We ran PBE+rVV10L on CdI2-type MgI$_{2}$ [No. 164] and found that its bulk modulus B$_{0}$ is 14 GPa.
When SnZrNb2S8 [P3m1] is calculated with PBE+D3(BJ), the bulk modulus B$_{0}$ is 43 GPa.
When CsBaI$_{3}$ [No. 221] is calculated with DFT-PBE, the bulk modulus B$_{0}$ is 11 GPa.
When InAl$_{2}$As$_{2}$P [No. 156] is calculated with DFT-PBEsol, the bulk modulus B$_{0}$ is 70 GPa.
When cubic CaTiO$_{3}$ [No. 221] is calculated with PET-MAD-S 1.6 (machine-learned potential), the bulk modulus B$_{0}$ is 188 GPa. Measurements on CaTiO3 (Pnma) find a bulk modulus of 170 GPa (in situ X-ray diffraction equation of state).
When Sn$_{4}$S$_{2}$SeTe [No. 65] is calculated with PET-OMAD-S (machine-learned potential), the bulk modulus B$_{0}$ is 51 GPa.
When Y$_{4}$AlN$_{5}$ [No. 139] is calculated with SevenNet-0 (machine-learned potential), the bulk modulus B$_{0}$ is 161 GPa.
We ran MACE-MPA-0 (machine-learned potential) on NaLiTa2O6 [R3] and found that its bulk modulus B$_{0}$ is 103 GPa.
We ran DFT-PBE on HfSiC2 [P3m1] and found that its bulk modulus B$_{0}$ is 164 GPa.
We ran r2SCAN+D3(BJ) on Bi$_{2}$O$_{3}$ [No. 227] and found that its bulk modulus B$_{0}$ is 41 GPa. Experiment gives Bi2O3 (alpha, monoclinic, P21/c) a bulk modulus of 85.4 GPa (powder, 300 K, high-pressure synchrotron XRD).
When CuAu-I ordered InGaAs2 [P-4m2] is calculated with DFT-PBE, the bulk modulus B$_{0}$ is 54 GPa.
We ran rigid-ion Morse (force field) on SrTiO$_{3}$ [No. 160] (remark: doubtful) and found that its bulk modulus B$_{0}$ is 169 GPa. In experiments on SrTiO3 (Pm-3m), the bulk modulus is 176 GPa.
When Mg$_{5}$HgO$_{6}$ [No. 12] is calculated with MACE-MPA-0 (machine-learned potential), the bulk modulus B$_{0}$ is 140 GPa.
When FeMo$_{2}$ [No. 164] (P-3m1 order with 67% unlike pairs) is calculated with EAM (force field), the bulk modulus B$_{0}$ is 201 GPa.
When ordered W$_{0.25}$Mo$_{0.75}$N [No. 10] is calculated with PET-OMat-S (machine-learned potential), the bulk modulus B$_{0}$ is 348 GPa.
We ran rSCAN on cubic GaSb and found that its bulk modulus B$_{0}$ is 49 GPa. Experiment gives GaSb (F-43m) a bulk modulus of 56.35 GPa (298 K, ultrasonic wave velocities).
When CsKMnF$_{4}$ [No. 107] is calculated with CHGNet 0.3.0+D3(BJ) (machine-learned potential), the bulk modulus B$_{0}$ is 37 GPa.
We ran PET-OMAD-S (machine-learned potential) on Hf$_{2}$ZrN$_{2}$ [No. 166] and found that its bulk modulus B$_{0}$ is 194 GPa.
When K$_{2}$LaScTe$_{4}$ [No. 12] is calculated with DFT-PBEsol, the bulk modulus B$_{0}$ is 29 GPa.
When Ba$_{2}$SrPBi [No. 123] is calculated with MACE-MPA-0 (machine-learned potential), the bulk modulus B$_{0}$ is 30 GPa.
When NbAs [No. 109] (on the lattice of NbP) is calculated with PET-OMat-S (machine-learned potential), the bulk modulus B$_{0}$ is 252 GPa. In experiments on NbAs (tetragonal, I41md), the bulk modulus is 180 GPa (high-pressure XRD).
When cubic BaZrO3 [Pm-3m] (started as Amm2) is calculated with DFT-PBEsol, the bulk modulus B$_{0}$ is 163 GPa.
We ran PET-OMAD-S (machine-learned potential) on ZrVRe [Imma] and found that its bulk modulus B$_{0}$ is 180 GPa.
When ordered Ga$_{0.5}$Al$_{0.5}$Sb [No. 46] is calculated with PET-OMat-S (machine-learned potential), the bulk modulus B$_{0}$ is 48 GPa.